Computed values

monoclinic SnGeBi4Se8 [Cm] by PBE+D3(BJ) → average volume per atom 27.3 Å^3/atom
monoclinic GaAl3P4 [Cm] by PET-MAD-S 1.6 (machine-learned potential) → average volume per atom 20.5 Å^3/atom
hexagonal Sc8Te [P-62m] by PBE → average volume per atom 24.4 Å^3/atom
monoclinic niobium diantimonide [C2/m] by PET-OMAD-S (machine-learned potential) → average volume per atom 22.2 Å^3/atom [lab value: volume 22.35 Å³/atom (diffraction)]
monoclinic Al4GaIn2PAs6 [Cm] by MACE-MPA-0 (machine-learned potential) → average volume per atom 24.6 Å^3/atom
Al4Sb3Bi [Pmm2] by PBE+D3(BJ) → average volume per atom 29.9 Å^3/atom
bulk Janus 3R-MoSSe by PET-MAD-S 1.6+D3(BJ) (machine-learned potential) → average volume per atom 19.2 Å^3/atom
CuInW2O8 [C2/c] by PET-OMAD-S (machine-learned potential) → average volume per atom 11.5 Å^3/atom [lab value: volume 11.68 Å³/atom (diffraction)]